First-principles data

- ScIn3O6 (No. 164), ε_[11-20] = -1.6%, uniaxial: GGA-PBE computed band gap E_g 1.11 eV
- ordered Sn0.5Ge0.5Se, freestanding sheet: PBE0@PBE (remark: doubtful) valence band maximum below the vacuum level 4.63 eV
- β-Sn (No. 141), ε_[110] = -1.6%, uniaxial: PBE+D3(BJ) atomic volume 26.8 Å³ per atom [expt.: unstrained Sn (I41/amd): volume 27.06 Å³/atom (298 K, diffraction)]
- TaNb2W4Al (No. 123), biaxial ε_∥ = +3.6%, (110) plane: LDA DOS near E_F (about ±0.2 eV) 0.948 states/eV per atom
- PtSSe, freestanding sheet: GGA-PBEsol computed minimum vertical band gap 1.602 eV
- LaCuOS (No. 129), biaxial ε_∥ = +1.5%, (110) plane: PW91 hole effective mass (harmonic mean over directions) 0.847 m₀
- GaSc3O6 (No. 146), biaxial ε_∥ = +1%, (0001) plane: GW (G0W0 from PBE) computed minimum vertical band gap 6.290 eV
- TaWO4 (No. 47): r²SCAN formation enthalpy -2.39 eV/atom
- Cd2AsCl (R3m), +2.4% biaxial strain in the (0001) plane: GGA-PBEsol lowest zone-centre optic mode frequency (negative when imaginary) 23.10 cm^-1
- FePt3Co2 (No. 47): MACE-MPA-0 (machine-learned potential) atomic volume 13.7 Å³ per atom
- SmCo4Ni5Ge4 (No. 140): GGA-PBE cell parameter a 7.924 angstrom, cell length c 11.80 angstrom
- Co2RuPtCu4 (P4mm): SevenNet-0 (machine-learned potential) formation enthalpy 0.08 eV/atom